LiBiO3 (lithium bismuthate) (No. 148); r2SCAN meta-GGA; shear modulus: 20 GPa; Young's modulus: 56 GPa
alpha-V2O5 (Pmmn); r2SCAN+U+rVV10; shear modulus: 40 GPa; Young's modulus: 102 GPa
ZnAlCrO4 (No. 74); r2SCAN+U; shear modulus: 96 GPa; Young's modulus: 249 GPa
LuVSi (No. 189); r2SCAN meta-GGA; shear modulus: 59 GPa; Young's modulus: 148 GPa
Mg2AsBr (No. 122); r2SCAN meta-GGA; shear modulus: 10 GPa; Young's modulus: 27 GPa
VPdGe2 (No. 11); r2SCAN meta-GGA; shear modulus: 65 GPa; Young's modulus: 166 GPa
FePd2Se2 (No. 72); DFT (PBEsol); shear modulus: 56 GPa; Young's modulus: 148 GPa
Cu2MnFeO4 (P-1); r2SCAN+U; shear modulus: 47 GPa; Young's modulus: 126 GPa
Ta17CrC9 (No. 156); r2SCAN meta-GGA; shear modulus: 152 GPa; Young's modulus: 381 GPa
MgNiMnO4 (No. 65); r2SCAN+U; shear modulus: 89 GPa; Young's modulus: 222 GPa
Zr3N (No. 182); r2SCAN meta-GGA; shear modulus: 65 GPa; Young's modulus: 170 GPa
GeTe (germanium telluride) (No. 63); r2SCAN+rVV10; shear modulus: 16 GPa; Young's modulus: 40 GPa [observed: GeTe (R3m): shear modulus 23.4 GPa (ultrasonic pulse-echo time of flight); GeTe (rhombohedral, R3m): Young's modulus 58.5 GPa (ceramic, 300 K, derived from ultrasonic sound velocities)]
MgAuSb (No. 216); r2SCAN+rVV10; shear modulus: 29 GPa; Young's modulus: 77 GPa
B6OS6 (No. 164); r2SCAN+rVV10; shear modulus: 41 GPa; Young's modulus: 100 GPa
LiCo4Mn5Al5P5N20 (No. 82); r2SCAN meta-GGA; shear modulus: 98 GPa; Young's modulus: 249 GPa
Ru2WReO8 (No. 34); r2SCAN meta-GGA; shear modulus: 125 GPa; Young's modulus: 320 GPa
Se4Br2 (No. 5); r2SCAN+rVV10; shear modulus: 8 GPa; Young's modulus: 19 GPa
LiGaSn7 (P-43m); r2SCAN+rVV10; shear modulus: 28 GPa; Young's modulus: 70 GPa
SrThN2 (R-3m); r2SCAN meta-GGA; shear modulus: 72 GPa; Young's modulus: 181 GPa
NaCaY2Mn2Zr2O12 (No. 9); r2SCAN meta-GGA; shear modulus: 74 GPa; Young's modulus: 195 GPa
Sc2Ge2TeF13 (No. 2); r2SCAN+rVV10; shear modulus: 18 GPa; Young's modulus: 45 GPa
MgBeAlNbN4 (Pc); r2SCAN meta-GGA; shear modulus: 82 GPa; Young's modulus: 212 GPa
CoFeVO5 (No. 36); r2SCAN+U; shear modulus: 39 GPa; Young's modulus: 104 GPa
ZrTi3TaN5 (No. 160); r2SCAN meta-GGA; shear modulus: 195 GPa; Young's modulus: 479 GPa
VAsO5 (vanadyl arsenate) (No. 1); r2SCAN meta-GGA; shear modulus: 14 GPa; Young's modulus: 34 GPa
Mn2FeRu (No. 123); r2SCAN meta-GGA; shear modulus: 66 GPa; Young's modulus: 172 GPa
Ce2Co12P7 (P-6); r2SCAN meta-GGA; shear modulus: 105 GPa; Young's modulus: 268 GPa
MoRh8 (No. 139); r2SCAN meta-GGA; shear modulus: 161 GPa; Young's modulus: 406 GPa
Mg5VO6 (No. 123); r2SCAN+U; shear modulus: 130 GPa; Young's modulus: 311 GPa
V3Re4Mn (No. 229); r2SCAN meta-GGA; shear modulus: 141 GPa; Young's modulus: 363 GPa
SrF2 (strontium fluoride) (No. 38); r2SCAN meta-GGA; shear modulus: 34 GPa; Young's modulus: 90 GPa [observed: SrF2 (Fm-3m): shear modulus 34.6 GPa (300 K, Hill average of single-crystal elastic constants), Young's modulus 85 GPa (single crystal)]
NaTi3N4 (No. 166); r2SCAN meta-GGA; shear modulus: 127 GPa; Young's modulus: 310 GPa